DFT results

When an atomically thin sheet of S3TaTeW in Cm, no. 8 (1 layer) is calculated with r2SCAN+D3(BJ), the formation energy is -0.78 eV atom⁻¹.
When a (110)-oriented surface of HfMn2Nb in Fm-3m, no. 225 (6.5 Å film) is calculated with optB88-vdW (remark: doubtful: it includes the strain energy of another functional's geometry), the γ_surf is 2.62 J m⁻².
We ran MS0 on GeN8Si4Sn in I-4, no. 82 and found that its theoretical widest gap in the density of states around E_F is 3.176 eV and its theoretical HOMO-LUMO gap is 3.176 eV.
We ran r2SCAN on a (11-20)-oriented surface of La2PdPt in R-3m, no. 166 (8.4 Å film) and found that its theoretical VBM–CBM gap is 0.00 eV.
When a neutral Zr vacancy (next to 2 C and 4 N) in ZrNbCN in Pmm2 (32-atom cell, from the pure elements) is calculated with PET-OMat-S (machine-learned potential), the formation enthalpy is 3.97 eV.
We ran GW (G0W0@HSE06) on chalcopyrite MgSiP2 in I-42d and found that its theoretical VBM–CBM gap is 2.35 eV. As measured, MgSiP2 (I-42d) has a band gap of 2.34 eV (chalcopyrite, UV-vis-NIR transmittance).
When Fe substituting for Pt (site 2 of 2) in Hf2Pt2Se3Te5 in P1 (1 in 4) is calculated with SOGGA, the density of electronic states g(E) within roughly 0.4 eV on either side of the Fermi level is 0.362 states/eV per atom, the spin polarisation near the Fermi level is -26.04 %, the net spin magnetization integrated over the cell is 1.477 μB and the maximum site-projected spin moment is 1.621 μB.
We ran PBEsol on a slab model of the (100) surface of As2Au4Ba (about 12 Å thick (on the ordered crystal's own axes), with Ag for the outermost Au) and found that its average nearest-neighbor distance is 2.593 Å, its height difference Δz between the highest and lowest atoms is 11.46 Å and its nearest-neighbour distance from a substitution site to the rest of the slab is 2.465 Å.
We ran PBEsol on a neutral Vac_S center in kononovite (FMgNaO4S) (32-atom cell) and found that its theoretical widest gap in the density of states around E_F is 2.820 eV and its theoretical HOMO-LUMO gap is 1.841 eV.
When BiFO3S in P21/m, no. 11 is calculated with HSE06, the theoretical VBM–CBM gap is 4.38 eV.
We ran HSE06 on a slab model of the (110) surface of Ba2InZn (about 14 Å thick, with Sr for the outermost Ba) and found that its theoretical VBM–CBM gap is 0.00 eV.
We ran r2SCAN+rVV10 on a neutral Mn_Ta center in Mg4MnN8Ta3 in R-3m, no. 166 (32-atom cell, from the pure elements) (remark: doubtful: it includes the strain energy of another functional's geometry) and found that its formation enthalpy is 1.83 eV.
We ran r2SCAN on a neutral Vac_Br center (15-fold site) in Br2H12Sr7 in P-6, no. 174 (63-atom cell, from the pure elements) (remark: doubtful: a label or description may not fit the structure that was computed) and found that its formation enthalpy is 4.35 eV.
We ran HSE06 on an In_Mg center in As3Mg2PSi2 in C2, no. 5 (1 in 8) and found that its theoretical widest gap in the density of states around E_F is 1.572 eV and its theoretical HOMO-LUMO gap is 0.000 eV.
When Ti substituting for Nb in Nb3S4 in P63/m (1 in 12) is calculated with PET-OMat-S (machine-learned potential), the substitutional energy is -0.68 eV.
We ran PBEsol+DMFT on L12 Fe3Pt and found that its largest paramagnetic-state d-shell local moment at long times is 2.273 μB and its instantaneous d-shell moment (maximum over sites) is 2.642 μB.
We ran optB86b-vdW on FeTaTe2 in P3m1, no. 156 and found that its theoretical VBM–CBM gap is 0.00 eV.
When Cu2HgSiO4 in Pmn21 is calculated with LDA+U, the theoretical VBM–CBM gap is 0.00 eV.
We ran LDA on CRhV2 in P63/mmc, no. 194 and found that its density of electronic states g(E) within roughly 0.2 eV on either side of the Fermi level is 0.802 states/eV per atom.
When the (10-10) surface of Mo2GaC MAX phase in P63/mmc (10.5 Å film) is calculated with HSE06, the density of electronic states g(E) within roughly 0.2 eV on either side of the Fermi level is 0.553 states/eV per atom.
When Ca substituting for Sr (9-fold site) in SrGe2 in Pnma (1 in 8) is calculated with TM (remark: doubtful: it includes the strain energy of another functional's geometry), the substitutional energy is 0.14 eV.
When a vanadium substitutional on Al in AgAlO2 in P63/mmc, no. 194 (1 in 8) is calculated with DD-RSH-CAM, the theoretical HOMO-LUMO gap is 3.215 eV, the net spin magnetization integrated over the cell is 2 μB and the maximum site-projected spin moment is 1.887 μB.
We ran PBEsol on Ag2Cu4AsPS8 in Pm and found that its formation energy is -0.24 eV atom⁻¹.
We ran HSE06 on In4AlP3Sb2 in I-4m2 and found that its theoretical widest gap in the density of states around E_F is 0.875 eV and its theoretical HOMO-LUMO gap is 0.875 eV.
When a Ge_Ga center in CaGaSc in P4/nmm, no. 129 (1 in 8) is calculated with HISS (remark: doubtful: the average over energy may be far from the value at the Fermi level itself, and can even change the other way), the density of electronic states g(E) within roughly 0.4 eV on either side of the Fermi level is 0.264 states/eV per atom.
When Cd3Hg2S6Zn in P1, no. 1 is calculated with LDA, the directional harmonic mean hole mass ⟨1/m_h*⟩⁻¹ is 0.162 m_0.
When an atomically thin sheet of HHgI in P1, no. 1 (2 layers) is calculated with rev-vdW-DF2, the theoretical E_g (direct) is 1.716 eV.
When a (10-10)-oriented surface of HgLaPd in P-62m, no. 189 (13.4 Å film) is calculated with SCAN+rVV10, the theoretical VBM–CBM gap is 0.00 eV.
We ran PBEsol on the (110) surface of Hf2ZrNi in P4/mmm (4.5 Å film) and found that its γ_surf is 1.75 J m⁻².
We ran r2SCAN on the (100) surface of In3GaP4 in I-42m (8.7 Å film) and found that its γ_surf is 1.08 J m⁻².
When the (010) surface of CoPS in Pmn21 (13.1 Å film) is calculated with HISS (remark: doubtful: it includes the strain energy of another functional's geometry), the γ_surf is 1.97 J m⁻².
When a neutral Sb_Ga center (site 2 of 4) in AsGa7Sb6 in Imm2, no. 44 (28-atom cell, from the pure elements) is calculated with PBEsol, the formation enthalpy is 1.72 eV.